DFT results

Formula & Symmetry & Case & Functional & Result & experiment \\
\hline
melilite-type Sr$_{2}$MnGe$_{2}$O$_{7}$ & - & - & r2SCAN meta-GGA & lattice constant a 8.281 Å; lattice constant c 5.317 Å & a = 8.287, c = 5.319 Å (295 K, powder XRD) \\
rhombohedral Y$_{8}$GaP$_{3}$Se$_{4}$ & R-3m, No. 166 & Cl incorporated on the Se sublattice (site 2 of 2), 1 in 8 & DFT (PBEsol) & density of states within about 0.4 eV of the Fermi level 0.337 states/eV per atom & - \\